Calculated properties

Crystal, Space group, Case, Method, Remark, Result, lab value
InGaO3, "R-3, no. 148", vacancy on the O sublattice, r2SCAN with HSE06 band edges, -, unpaired-spin count for q = +2 0.00; unpaired-spin count for q = +1 1; unpaired-spin count for q = 0 0.00, -
Hf2N2S, "Immm, no. 71", N self-interstitial, HSE06, -, acceptor ionization energy (0/-1) 1.07 eV; (0/-1) level's depth below the conduction band minimum 2.14 eV; (-1/-3) level relative to the valence band maximum 3.09 eV; (-1/-3) level's depth below the conduction band minimum 0.11 eV, -
Mg2Cd3Se5, I-4m2, "(1110) surface, ending in Mg2Cd3Se5 over Mg2Cd3Se5, from the bulk band edges", r2SCAN+rVV10, -, electron affinity χ 4.41 eV, -
V5Se4, C2/m, "neutral Se vacancy, site 4i at 0.26 0 0.19, Se-rich", r2SCAN, -, defect formation energy (no ionic relaxation) 4.05 eV; Δμ_tot 0.1 Bohr magnetons, -
SrGa12O19, P63/mmc, "neutral O vacancy, site 6h at 0.82 0.64 0.25, O-rich", r2SCAN, -, defect formation energy (no ionic relaxation) 5.13 eV; Δμ_tot 0.0 Bohr magnetons, -
AgAlGe2O6, "C2/c, no. 15", O self-interstitial, r2SCAN with HSE06 band edges, further charges may be stable, (-1/-2) level relative to the valence band maximum 2.12 eV; (-1/-2) level's depth below the conduction band minimum 1.12 eV, -
TiO2, I41/amd, "Al migration by the interstitial mechanism, anatase, charge +3", HSE06, -, migration energy (E_m) for three-dimensional transport 1.11 eV, -
Tl4SnS3, "P4/ncc, no. 130", -, r2SCAN+rVV10, -, mean atomic volume 27.1 Å^3/atom, volume = 27.26 Å³/atom (diffraction)
Ag3(NO3)2(N3), "Cmc21, no. 36", "(010) slab, terminated by 2 O over Ag", r2SCAN, -, specific surface energy 0.18 J/m2, -
Ag2SnGeS4, "Pmn21, no. 31", "vacancy on the S sublattice, Wyckoff site 4b, x = 0.2, y = 0.19, z = 0.59", r2SCAN with HSE06 band edges, further charges may be stable, emission bandwidth at 300 K for electron capture by a center of charge +2 0.45 eV, -
In2AlP3, "I-4m2, no. 119", "(100) slab, terminated by In2AlP3 over In2AlP3", r2SCAN, -, "In surface-atom displacement along the outward normal, referenced to the slab center -0.42 Å; Al surface-atom displacement along the outward normal, referenced to the slab center -0.47 Å", -
CaB2C2, I4/mcm, "(101) surface, ending in B over C", r2SCAN, -, energy of occupied surface states above the valence band maximum 0.11 eV; directionally averaged tensile surface stress -0.2 N/m, -